| compound | space group | case | experiment | method | remark | result |
|---|---|---|---|---|---|---|
| ScY(11-20) surface | No. 187 | 10.3 Å film | - | PET-OMAD-S (machine-learned potential) | - | surface energy 1.07 J/m² |
| SnMgN2(11-20) surface | No. 187 | 3.7 Å film | - | DFT (PBE) | - | surface energy 0.99 J/m² |
| Nb2VTaSe10 | No. 6 | - | - | PET-MAD-S 1.6 (machine-learned potential) | doubtful: the cell and its end members may not have kept one structure | energy of mixing from TaNbSe5 and VNbSe5 in the P2/m structure 1.100 meV/atom |
| Hf3Si3N8 | No. 44 | - | - | revTPSS | doubtful: it includes the strain energy of another functional's geometry | formation energy -1.11 eV per atom |
| WMoS3Se | P3m1 | neutral W vacancy (site 1 of 2), 36-atom cell, from the pure elements | - | PBE+D3(BJ) | - | formation energy 6.41 eV |
| ScCl3 | No. 148 | Zr substitutional on Sc, 25% Zr | - | PBE+D2 | - | net spin moment of the cell 1 μB; largest spin moment on one atom 0.361 μB |
| Hf | No. 63 | substitutional Zr, under +0.75% of biaxial strain in the (10-10) plane, 6.25% Zr | - | DFT (PBEsol) | - | lattice constant a 3.180 Å; lattice constant b 5.440 Å; lattice constant c 5.027 Å; mean distance from the doped site to its 12 nearest neighbours 3.141 Å; change in volume per atom 0.020 % |
| PtPdGeSi | No. 31 | - | - | PET-OMat-S (machine-learned potential) | - | volume 16.0 Å³ per atom |
| Pt3RbCsS4(110) surface | No. 42 | 5.5 Å film | - | DFT (PBE) | - | ionization potential 3.34 eV |
| BiSr4Sb | No. 107 | - | - | DFT (PBEsol) | - | lattice constant a 4.993 Å; lattice constant c 17.79 Å; density 5.102 g/cm³; mean distance to the nearest neighbour 3.367 Å; shortest distance between two atoms 3.324 Å |
| ordered Sc0.8Al0.1In0.1N | No. 2 | - | - | DFT (r2SCAN) | doubtful: it includes the strain energy of another functional's geometry | formation energy -1.86 eV per atom |
| Mo2WNbS8 | No. 1 | - | - | r2SCAN+D3(BJ)-ATM | doubtful | density of states within about 0.4 eV of the Fermi level 0.229 states/eV per atom |
| TaSi4C5 | No. 156 | neutral vacant Si site (site 1 of 4), 40-atom cell | - | DFT (PBE) | - | density of states within about 0.4 eV of the Fermi level 0.247 states/eV per atom |
| BeLaSbO | No. 129 | neutral vacant La site, 32-atom cell, from the pure elements | - | SevenNet-0 (machine-learned potential) | - | formation energy 6.18 eV |
| spinel In2CdO4 | - | neutral vacant O site, 28-atom cell, from the pure elements | - | DFT (PBE) | - | formation energy 3.50 eV |
| NbSi2C3 | No. 156 | neutral vacant Si site (site 1 of 2), 24-atom cell | - | MS2 | doubtful | density of states within about 0.4 eV of the Fermi level 0.380 states/eV per atom |
| ordered Ge1.5Si1.5N4 | No. 6 | neutral vacant N site (site 2 of 8), 28-atom cell | - | DFT (r2SCAN) | - | mean outward shift of the defect site's first shell of neighbours -0.079 Å; largest shift of a host atom 0.317 Å |
| In3Ru(001) surface | No. 136 | 11.1 Å film | - | DFT (PBE) | - | mean distance to the nearest neighbour 2.702 Å; distance between the film's outermost nuclei 10.74 Å; shortest distance between two atoms 2.660 Å |
| CuZrSiAs | No. 129 | Hf substitutional on Zr, 1 in 8 | - | DFT (PBEsol) | - | density of states within about 0.4 eV of the Fermi level 0.194 states/eV per atom |
| AlCo2Nb(110) surface | No. 123 | 3.9 Å film | - | PET-OMat-S (machine-learned potential) | - | surface energy 2.01 J/m² |
| TiSi3O8 | No. 12 | neutral antisite Ti on the Si sublattice (site 2 of 2), 36-atom cell | - | DFT (PBE) | - | mean outward shift of the defect site's first shell of neighbours 0.117 Å; largest shift of a host atom 0.134 Å |
| YGe3(001) surface | No. 63 | 3.9 Å film | - | DFT (r2SCAN) | - | mean distance to the nearest neighbour 2.569 Å; distance between the film's outermost nuclei 2.287 Å; shortest distance between two atoms 2.444 Å |
| AlNbTiC | No. 186 | - | - | DFT (PBE) | - | volume 14.3 Å³ per atom |
| Ti5C2N3 | No. 166 | - | - | revTPSS | - | density of states within about 0.4 eV of the Fermi level 0.318 states/eV per atom |
| wurtzite CdS | P63mc | (11-20) surface, 4.1 Å film | CdS (P63mc): electron affinity = 4.8 eV (single crystal, photoemission) | LAK | - | electron affinity 3.69 eV |
| cubic ZnS | - | - | volume = 19.78 Å³/atom (diffraction) | PET-OMAD-S+D3(BJ) (machine-learned potential) | - | volume 18.7 Å³ per atom |
| 4H-Ag(0001) surface | - | 4.7 Å film | - | DFT (PBE) | doubtful | density of states within about 0.2 eV of the Fermi level 0.301 states/eV per atom |
| Pt2PdNiSi4 | Pm | Fe substituting for Ni, 1 in 4 | - | DFT (PBE) | - | lattice constant a 5.479 Å; lattice constant b 3.522 Å; lattice constant c 5.998 Å; mean distance from the doped site to its 10 nearest neighbours 2.576 Å; change in volume per atom -0.426 % |
| Ga2InAsP2 | No. 9 | - | - | GFN1-xTB (tight binding) | - | bulk modulus 68 GPa |
| Bi2Mg2Ba | No. 164 | neutral interstitial F, under +1.5% of biaxial strain in the (0001) plane, 30-atom cell, from the pure elements | - | SevenNet-l3i5 (machine-learned potential) | - | formation energy -4.14 eV |
| α-CdSO4(100) surface | - | 16.4 Å film | - | HSE06@PBE | - | calculated band gap 4.63 eV |
| zinc-blende SnC | F-43m | (110) surface, 8.9 Å film, hydrogen-capped | - | DFT (PBE) | - | ionization potential 4.46 eV |